DFT results

formula  space group  case  functional  remark  result  experiment
orthorhombic ordered Mg0.8Hg0.2Te  Imm2, No. 44  -  LDA  doubtful: the cell isn't fully relaxed  calculated band gap 1.4 eV  -
monoclinic Ti2W3Cu  C2, No. 5  -  PET-OMAD-S (machine-learned potential)  without LO-TO splitting  highest-frequency Γ mode without LO–TO splitting 291 cm^-1  -
orthorhombic Ti2WGe6  C222, No. 21  +3% isotropic strain within the (001) plane  MACE-MPA-0 (machine-learned potential)  -  strain-induced change in total energy 21.18 meV per atom; average in-plane stress (tensile positive) 6.881 GPa  -
tetragonal SiO2  I41/amd, No. 141  +3% isotropic strain within the (100) plane  HSE06@PBE  -  calculated lowest direct bandgap 8.056 eV  unstrained SiO2 (P42/mnm): optical gap = 8.75 eV (single crystal, 290 K, optical absorption threshold)
tetragonal LaPd2As2  I4/mmm, No. 139  -  PET-MAD-S 1.6 (machine-learned potential)  -  cell volume per atom 20 Å³/atom  -
wurtzite SnC  P63mc  +1.5% biaxial strain in the (0001) plane  optB88-vdW  -  directionally averaged hole effective mass (harmonic mean) 0.127 m₀; strain-induced change in total energy 6.654 meV per atom; average in-plane stress (tensile positive) 3.971 GPa  -
cubic Mg4OsN4  P-43m, No. 215  -  PBE  doubtful  total magnetic moment per atom 0.2 μB/atom  -
cubic Be2MnCo  Fm-3m, No. 225  -  LDA  doubtful; without LO-TO splitting  highest-frequency Γ mode without LO–TO splitting 590 cm^-1  -
orthorhombic Fe4Co3Ni  Pmm2, No. 25  (010) biaxial strain, ε∥ = +2%, ε⊥ = 0  PBEsol  -  DOS within ~0.2 eV of EF 1.063 states/eV per atom; DOS spin polarization near EF -65.00 %; largest local spin magnetic moment μ_spin 2.589 Bohr magnetons; average in-plane stress (tensile positive) 9.143 GPa  -
trigonal Rb2PtC2  P-3m1, No. 164  same cell size and shape as K2PtC2  r2SCAN  -  electron effective mass 0.32 m₀  -
hexagonal MgSnS2  P-6m2, No. 187  -  MACE-MPA-0 (machine-learned potential)  doubtful: it includes the strain energy of another functional's geometry  heat of formation -0.7 eV atom⁻¹  -
rhombohedral NaHF2  R-3m, No. 166  uniaxially strained by -3.6% along [0001], zero transverse strain  PBE+D3(BJ)  doubtful; without LO-TO splitting  highest-frequency Γ mode without LO–TO splitting 1739 cm^-1  unstrained NaHF2 (R-3m): highest zone-centre phonon = 1500 cm⁻¹ (A2u, HF2 asymmetric stretch, broad band, vibrational and neutron spectroscopy)
rock-salt ZrC  Fm-3m, No. 225  +2.4% isotropic strain within the (110) plane  LDA  -  DOS within ~0.2 eV of EF 0.158 states/eV per atom; average vF 5.353 10⁵ m/s  -
rhombohedral YLu2ScO6  R3, No. 146  +1% isotropic strain within the (11-20) plane  PBEsol  -  electron effective mass 0.50 m₀  -
HfMoN2  P-6m2  -  PBE  -  lowest ω_opt(Γ) (< 0 if imaginary) 88.20 cm^-1  -
monoclinic HgNI  P21/c, No. 14  at 4 GPa  r2SCAN  -  calculated band gap 0.3 eV  -